{"compound": "ZrRhNiIn intermetallic", "space_group": "F4̄3m, no. 216", "method": "DFT (LDA)", "volume [Å³ per atom]": 15.6}
{"compound": "ordered Ga₀.₄Al₀.₆As", "space_group": "Imm2, no. 44", "method": "DFT-PBEsol", "formation energy [eV per atom]": -0.38}
{"compound": "cesium indium phosphide (Cs₃InP₂)", "space_group": "Ibam, no. 72", "method": "DFT-PBEsol", "computed smallest direct gap [eV]": 0.736}
{"compound": "Pb₂GeSSe₅", "space_group": "P3m1, no. 156", "method": "r2SCAN-L", "computed band gap [eV]": 0.00}
{"compound": "cubic BaFeO₃", "space_group": "Pm3̄m, no. 221", "system": "-1.2% (111) biaxial strain", "method": "DFT-PBEsol", "lowest optical phonon at the zone centre (negative if imaginary) [cm⁻¹]": 171.8}
{"compound": "SnSb2S2Te2", "space_group": "R3m", "system": "+2.4% uniaxial strain along [1-100], other dimensions held", "method": "r2SCAN+rVV10", "remark": "without LO-TO splitting", "highest zone-center phonon frequency [cm⁻¹]": 235}
{"compound": "ordered Sn₀.₅Ge₀.₅Pb₂", "space_group": "P3m1, no. 156", "method": "DFT-HSE06", "computed band gap [eV]": 0.00}
{"compound": "LaYPt2", "space_group": "Amm2", "method": "MS-B86bl", "density of states within about 0.2 eV of the Fermi level [states/eV per atom]": 0.660, "mean Fermi velocity [10⁵ m/s]": 4.752}
{"compound": "Zr₂N₂Te", "space_group": "P6₃/mmc, no. 194", "system": "at a pressure of 5 GPa", "method": "AM05", "density of states within about 0.2 eV of the Fermi level [states/eV per atom]": 0.108}
{"compound": "nickel tin antimonide (Ni₅SnSb)", "space_group": "P4/mmm, no. 123", "method": "vdW-DF3-opt1", "volume [Å³ per atom]": 13.8}
{"compound": "AuZn₄ intermetallic", "space_group": "I4/mmm, no. 139", "method": "DFT-HSE06", "volume [Å³ per atom]": 15.6}
{"compound": "InAl₂P₂As", "space_group": "I4̄m2, no. 119", "method": "DFT-HSE06", "lowest optical phonon at the zone centre (negative if imaginary) [cm⁻¹]": 85.62}
{"compound": "MgGaAsO", "space_group": "Pca2₁, no. 29", "method": "optPBE-vdW", "volume [Å³ per atom]": 17.5}
{"compound": "La2Zn2AsSbO2", "space_group": "P4mm", "system": "+2.4% biaxial strain in the (001) plane, other dimensions held", "method": "MACE-MPA-0 (machine-learned potential)", "energy relative to the unstrained cell [meV/atom]": 11.97, "mean in-plane stress, positive in tension [GPa]": 3.733}
{"compound": "Ti₄WNi₃ intermetallic", "space_group": "P4/mmm, no. 123", "method": "SevenNet-l3i5 (machine-learned potential)", "remark": "doubtful: it relaxed to a cell whose proportions differ from the given one's by over 8%", "shear modulus (Hill average) [GPa]": 25.86, "Young's modulus (Hill average) [GPa]": 73.81, "elastic constant C11 [GPa]": 192.5, "elastic constant C12 [GPa]": 148.3, "elastic constant C13 [GPa]": 162.9, "elastic constant C33 [GPa]": 192.6}
{"compound": "Al₃BN₄", "space_group": "P4̄3m, no. 215", "system": "+1% biaxial strain in (110), no Poisson relaxation", "method": "r2SCAN+D4", "static dielectric constant": 10.0}
{"compound": "tungsten tantalum carbide (WTa₃C₄)", "space_group": "Amm2, no. 38", "method": "TM", "density of states within about 0.2 eV of the Fermi level [states/eV per atom]": 0.471}
{"compound": "BaC₂ (barium dicarbide)", "space_group": "C2/c, no. 15", "method": "DFT-PBEsol", "shear modulus (Hill average) [GPa]": 8.15, "Young's modulus (Hill average) [GPa]": 23.04, "Poisson's ratio (Hill average)": 0.413, "longitudinal speed of sound in a polycrystal [km/s]": 3.723, "transverse speed of sound in a polycrystal [km/s]": 1.435}
{"compound": "Mg₃Mn₃Se₄Te₂", "space_group": "P3m1, no. 156", "system": "+1% (0001) biaxial strain", "method": "AM05+U", "remark": "not the ground state", "largest spin moment on one atom [μB]": 4.586}
{"compound": "face-centered cubic palladium", "system": "+0.8% uniaxial deformation along [111]", "measured": "unstrained Pd (Fm-3m): volume 14.75 Å³/atom (diffraction)", "method": "rSCAN", "volume [Å³ per atom]": 15.0}
{"compound": "Hf₂MoNi intermetallic", "space_group": "P4/mmm, no. 123", "method": "MACE-MPA-0 (machine-learned potential)", "bulk modulus [GPa]": 136}
{"compound": "MgHf₂Zr intermetallic", "space_group": "P4mm, no. 99", "method": "r2SCAN-L", "formation energy [eV per atom]": 0.02}
{"compound": "BaBi2ZrO6", "space_group": "R-3", "method": "DFT-r2SCAN", "computed band gap [eV]": 3.10}
{"compound": "ordered Ge₀.₄Si₀.₆", "space_group": "Imma, no. 74", "method": "DFT-PBEsol", "formation energy [eV per atom]": 0.01}